Computed values

| Compound | Symmetry | System | Theory | V/N [Å^3/atom] | experiment |
|---|---|---|---|---|---|
| Cr3Si | Pm-3n | +3% biaxial strain in the (001) plane | AM05 | 11.5 | unstrained Cr3Si (Pm-3n): volume 11.81 Å³/atom (diffraction) |
| Ti2Au2C | #166 | - | PBEsol | 14.3 | - |